Simulation summary

compound & symmetry & system & measured & method & remark & result \\
\hline
orthorhombic molybdenum nickel boride & - & - & density 8.836 g/cm³, a = 3.185, b = 4.56, c = 7.087 Å (powder XRD, on the paper's own axes) & r2SCAN & - & ρ$_{calc}$ 8.852 g/cm3; ⟨d$_{NN}$⟩ 2.081 Å; a-axis length 3.178 Å; b 4.541 Å; cell length c 7.078 Å; average distance from the Ni site to its 4 nearest neighbors 2.084 Å \\
BaPd2Ge & R-3m & - & - & PBEsol & - & bulk modulus K 67 GPa \\
titanium ruthenium molybdenum nitride (Ti$_2$RuMoN$_4$) & No. 187 & constrained to the Ti$_2$NbMoN$_4$ lattice & - & optB88-vdW & - & theoretical VBM–CBM gap 0.0 eV \\
ordered Ta$_{0.5}$Nb$_{0.5}$Pd$_2$ & No. 47 & - & - & LDA & - & theoretical VBM–CBM gap 0.0 eV \\
Al$_4$P$_4$SZn & No. 160 & - & - & r2SCAN+SOC & - & electron effective mass 0.35 m_0 \\
La-Pd-Zn compound LaPd$_4$Zn & No. 65 & under biaxial strain of -3% in the (100) plane & - & r2SCAN & - & first-shell Zn bond distance (max.) 2.571 Å; perpendicular strain ε$_⊥$ along the (100) normal 3.430 % \\
yttrium rhodium cobalt phosphide (YRhCoP$_2$) & No. 119 & - & - & r2SCAN & not the ground state & mean atomic volume 15 Å^3/atom \\
Ni-Cu-Sn compound NiCu$_4$Sn & No. 216 & - & - & r2SCAN & - & lowest ω$_{opt}$(Γ) (< 0 if imaginary) 39.27 cm⁻¹ \\
Ir4Sb4TeSe3 & R3 & - & - & PBEsol & - & theoretical direct band gap 1.236 eV \\
Al$_4$As$_2$PSb & No. 25 & - & - & PBE0 & - & theoretical VBM–CBM gap 2.0 eV \\
Ba-Ag-Ga compound BaAgGa$_3$ & No. 107 & - & - & MACE-MPA-0 (machine-learned potential) & - & c$_{44}$ 30.62 GPa; isotropic Poisson ratio (VRH) 0.275; longitudinal sound speed in the polycrystalline material 3.401 km/s; polycrystalline transverse sound velocity 1.895 km/s; θ$_D$ from elastic constants 218.9 K \\
N$_2$OTi$_2$ & No. 139 & constrained to the Zr$_2$N$_2$O lattice & - & HSE06 & - & theoretical VBM–CBM gap 1.8 eV \\
BrHIK & No. 1 & - & - & r2SCAN & - & mean atomic volume 39 Å^3/atom \\
InO$_2$P & No. 166 & - & - & r2SCAN-L & - & theoretical VBM–CBM gap 0.0 eV \\
Ca-Au-Bi compound Ca$_2$AuBi & No. 225 & under biaxial strain of -1.5% in the (001) plane & - & PBEsol & - & mean atomic volume 26 Å^3/atom \\
Hf-Zr-Zn-Ag compound HfZrZnAg & No. 99 & constrained to the HfZrAuAg lattice & - & r2SCAN & - & density of electronic states g(E) within roughly 0.2 eV on either side of the Fermi level 0.337 states/eV per atom; ⟨v$_F$⟩ 5.294 10⁵ m/s; orientationally averaged unscreened plasma frequency 3.734 eV; ħω_p,ab 4.337 eV; Drude plasma energy ħω_p along the c axis 2.050 eV; (ρλ)_avg over directions 20.73 10⁻¹⁶ Ω m² \\
indium aluminum gallium sulfide (In$_2$AlGaS$_6$) & No. 1 & - & - & DD-PBE0 & - & theoretical VBM–CBM gap 3.0 eV \\
ordered Sc$_{0.5}$Al$_{0.5}$N & No. 115 & (001)-plane biaxial strain: +2%, cell clamped out of plane & - & LC-ωPBE & - & theoretical VBM–CBM gap 8.5 eV \\
InAl2As2Sb & P3m1 & - & - & PBEsol & - & harmonic mean of the directional hole effective masses 0.118 m_0; Hill shear modulus 30.63 GPa; isotropic Young's modulus in the Voigt–Reuss–Hill (VRH) scheme 78.38 GPa; c$_{11}$ 105.6 GPa; c$_{12}$ 38.37 GPa \\
AsSc$_2$Se & No. 166 & - & - & PBEsol & - & θ$_D$ from elastic constants 407.2 K \\
As$_6$Ga$_7$Sb & No. 119 & - & - & PBEsol & - & bulk modulus K 66 GPa \\
Cl$_4$Fr$_2$I$_2$Mn & No. 139 & - & - & LAK & - & magnetization M 0.3 μB per atom \\
strontium nickel germanide (SrNiGe) & No. 129 & - & - & r2SCAN & - & formation energy -0.5 eV per atom \\
Cu-Au-Ag compound CuAuAg$_4$ & No. 12 & - & - & HSE06 & doubtful: the cell and its end members may not have kept one structure & enthalpy of mixing ΔH$_{mix}$ from the Immm end members AuAg$_2$ and CuAg$_2$ 7.116 meV atom⁻¹ \\
Pd-Cu compound Pd$_3$Cu & No. 194 & - & - & LDA & - & theoretical VBM–CBM gap 0.0 eV \\
Bi$_4$Ga$_7$P$_2$Sb & No. 160 & - & - & PBEsol & - & density of electronic states g(E) within roughly 0.4 eV on either side of the Fermi level 0.117 states/eV per atom \\
lead tantalum niobium oxide (PbTaNbO$_6$) & No. 8 & - & - & r2SCAN & - & mean separation ⟨d⟩ between niobium and its 6 closest neighbors 2.030 Å; mean separation ⟨d⟩ between tantalum and its 6 closest neighbors 2.013 Å \\
Mg3Cd3S5Se & P3m1 & - & - & PBEsol & - & θ$_D$ from elastic constants 247.5 K \\
Zr-Al compound Zr$_4$Al & No. 87 & - & - & HSE06 & - & density of electronic states g(E) within roughly 0.2 eV on either side of the Fermi level 0.978 states/eV per atom; Hill shear modulus 44.82 GPa; isotropic Young's modulus in the Voigt–Reuss–Hill (VRH) scheme 116.0 GPa; c$_{11}$ 144.9 GPa; c$_{12}$ 73.54 GPa; c$_{13}$ 69.99 GPa \\
Pb$_3$S$_4$SeSn$_2$ & No. 160 & under biaxial strain of -0.8% in the (0001) plane & - & LDA & - & energy relative to the unstrained structure 0.904 meV atom⁻¹; average in-plane stress (σ$_{xx}$ + σ$_{yy}$)/2 (tensile > 0) -0.738 GPa \\
AlB$_2$LaO$_6$ & No. 148 & - & - & AM05 & doubtful & electron effective mass 5.80 m_0 \\
purple plague (AuAl$_2$) & No. 225 & under biaxial strain of +1.2% in the (001) plane & - & HSE06 & without LO-TO splitting & highest-frequency Γ mode without LO–TO splitting 272 cm⁻¹ \\